Calculated properties

1. M-yttrium tantalate: hybrid DFT (HSE06) E_f -3.4 eV atom⁻¹; vs observed: formation enthalpy = -2067 kJ/mol (powder, 298 K, oxide melt solution calorimetry)
2. ZrTi3Mo2 (Cmmm): DFT (r2SCAN) E_f 0.0 eV atom⁻¹
3. BaGa2Se4 (Cccm): HSEsol E_f -1.3 eV atom⁻¹
4. KSnI3 (P4/mbm): r²SCAN+rVV10 E_f -0.9 eV atom⁻¹